Calculated properties

| crystal | symmetry | expt. | theory | result |
|---|---|---|---|---|
| Na2CeScCl8 | P2/m | - | r2SCAN+U | theoretical band-gap energy 1.98 eV |
| RhAu2Zn6 | C2/m | - | r2SCAN | atomic volume 14.5 Å^3/atom |
| RbGdTe2O8 | C2/c | - | r2SCAN | occupation n_5s per Te atom 0.7; normalized first moment of the occupied Te 5s projected density of states about the VBM -9.41 eV; occupation n_5p per Te atom 1.3; normalized first moment of the occupied Te 5p projected density of states about the VBM -5.19 eV; occupation n_2p per O atom 5.0; normalized first moment of the occupied O 2p projected density of states about the VBM -2.11 eV |
| InPS4 | P21/c | InPS4 (I-4): band gap 3.44 eV | r2SCAN+rVV10 | theoretical band-gap energy 2.16 eV |